EuVO4 (I41/amd) by BLYP -> energy of formation -2.9 eV per atom
chalcopyrite magnesium silicon diphosphide by r2SCAN+rVV10 -> energy of formation -0.5 eV per atom
cementite (triiron carbide) by rVV10 -> energy of formation 0.1 eV per atom [expt.: formation enthalpy = 25.1 kJ/mol, or 0.06504 eV/atom (α-cementite)]
Td-tungsten(IV) telluride by revTPSS -> energy of formation -0.1 eV per atom [expt.: formation enthalpy = -38 kJ/mol (single crystal, 298.15 K, fluorine combustion calorimetry)]
K3SmGa3B12S12I (P6322, No. 182) by r2SCAN-L -> energy of formation -0.9 eV per atom
cubic Laves phase GdRh2 by HSE -> energy of formation -0.8 eV per atom [expt.: formation enthalpy = -196.2 kJ/mol (powder, direct synthesis calorimetry)]
L12 ThRh3 by r2SCAN-L -> energy of formation -0.7 eV per atom [expt.: formation enthalpy = -241 kJ/mol (high-temperature direct synthesis calorimetry)]
CrCl2 (chromium dichloride) (Pnnm, No. 58) by PBE0 -> energy of formation -1.5 eV per atom [expt.: formation enthalpy = -395.4 kJ/mol (orthorhombic, 298 K)]